First-principles data

PBEsol run on bismuth-IV finished: cell length a = 11.34 Å, unit-cell edge length b = 6.660 Å, c lattice constant = 6.535 Å, density ρ = 11.25 g/cm3, ⟨d_NN⟩ = 3.293 Å, d_min(Bi–first shell) = 3.251 Å; vs experiment: Bi (A7, R-3m): density = 9.8 g/cm³ (293 K); Bi (Cmce): a = 4.53, c = 4.87 Å (film, 1 layer, 295 K, STM, on the paper's own axes)